DFT results

At the r²SCAN+U level, NiCdF6 (P312, trigonal) shows a computed smallest direct band-gap energy Eg,dir of 2.34 eV.
At the HSE06 level, CuPN2 (I-42d) shows a computed smallest direct band-gap energy Eg,dir of 3.66 eV.
Measurements on LuVO4 (I41/amd) find a band gap of 3.87 eV (luminescence excitation spectra). According to HSE06, scheelite lutetium vanadate has a computed smallest direct band-gap energy Eg,dir of 4.17 eV.
According to HSE06, NbInO3 (I4_1md, tetragonal) has a computed smallest direct band-gap energy Eg,dir of 0.98 eV.
According to HSE06, lithium cyanate (R3m, rhombohedral) has a computed smallest direct band-gap energy Eg,dir of 6.44 eV.
According to r2SCAN, TaTiAlO6 (P-42_1m, tetragonal) has a computed smallest direct band-gap energy Eg,dir of 2.66 eV.
According to r²SCAN+rVV10, Si3As2O9 (I-43m, cubic) has a computed smallest direct band-gap energy Eg,dir of 4.73 eV.
At the r2SCAN level, Zr2Ho2O7 pyrochlore (remark: 4f levels left out) shows a computed smallest direct band-gap energy Eg,dir of 3.19 eV.
At the HSE06 level, strontium selenite (Pnma, orthorhombic) shows a computed smallest direct band-gap energy Eg,dir of 5.39 eV.
According to r²SCAN+rVV10, ZrRb2OS2 (Cmcm, orthorhombic) has a computed smallest direct band-gap energy Eg,dir of 2.58 eV.
According to HSE06, PtRbH (P4/mmm, tetragonal) has a computed smallest direct band-gap energy Eg,dir of 1.79 eV.
At the HSE06 level, CaLaGaO4 (Pnma) shows a computed smallest direct band-gap energy Eg,dir of 5.18 eV.
Measurements on Cs2HfCl6 (Fm-3m) find an optical gap of 5.6 eV (powder, photoluminescence excitation maximum of the intrinsic 375 nm emission). According to HSE06, Cs2HfCl6 (P-3m1) has a computed smallest direct band-gap energy Eg,dir of 5.55 eV.
At the HSE06 level, Cs2PtH6 (Fm-3m) shows a computed smallest direct band-gap energy Eg,dir of 4.88 eV.
At the HSE06 level, charge-disproportionated calcium ferrate(IV) shows a computed smallest direct band-gap energy Eg,dir of 1.55 eV and a density ρ of 4.51 g cm⁻³.
At the HSE06 level, ZrCu2SeI4 (I4, tetragonal) shows a computed smallest direct band-gap energy Eg,dir of 1.93 eV.
At the HSE06 level, Cu2ZnSiO4 (C222) shows a computed smallest direct band-gap energy Eg,dir of 2.73 eV, a density ρ of 4.50 g cm⁻³ and an energy above the lowest-energy combination of other phases of 62 meV atom⁻¹.
At the HSE06 level, Hf3La4O12 (R-3, rhombohedral) shows a computed smallest direct band-gap energy Eg,dir of 5.92 eV and a computed electronic band gap Eg with SOC included of 5.85 eV.
At the HSE06 level, ZrRb2As2 (Ibam, orthorhombic) shows a computed smallest direct band-gap energy Eg,dir of 1.20 eV.
At the HSE06 level, MgKN (P4/nmm, tetragonal) shows a computed smallest direct band-gap energy Eg,dir of 2.43 eV, a density ρ of 2.65 g cm⁻³ and an energy above the lowest-energy combination of other phases of 254 meV atom⁻¹.
At the HSE06 level, ZnTb2BaO5 (Pnma, orthorhombic) (remark: 4f levels left out) shows a computed smallest direct band-gap energy Eg,dir of 4.63 eV.
At the HSE06 level, GeSiO4 (P-421m) shows a computed smallest direct band-gap energy Eg,dir of 5.31 eV, a density ρ of 5.37 g cm⁻³ and an energy above the lowest-energy combination of other phases of 109 meV atom⁻¹.
At the HSE06 level, AgCa2YS4 (P2/m) shows a computed smallest direct band-gap energy Eg,dir of 2.43 eV.
According to r²SCAN+rVV10, Be4CaBaAs4 (P-3m1, trigonal) has a computed smallest direct band-gap energy Eg,dir of 0.82 eV.